Calculated properties

Calculations on SrIr2O6 [P-31m] (+2.25% uniaxial strain along [0001], other dimensions held) with HSE yield an average DOS within approximately ±0.2 eV of the Fermi level of 0.105 states/eV per atom, a spin polarization P close to the Fermi level of -100 % and a max. atomic spin moment ms of 1.100 μ_B.
With GGA-PBEsol, we obtain for tetragonal Ir2NiRhAl2 [P4mm] (under 5 GPa pressure) an average DOS within approximately ±0.4 eV of the Fermi level of 0.854 states/eV per atom.
With HSE, we obtain for orthorhombic ordered Cs0.75Na0.25S [Immm] an atomic volume of 35.3 Å3/atom.
With r²SCAN, we obtain for tetragonal UPS [P4/nmm] an atomic volume of 20.0 Å3/atom. Experiment gives UPS (P4/nmm) a volume of 19.34 Å³/atom (diffraction).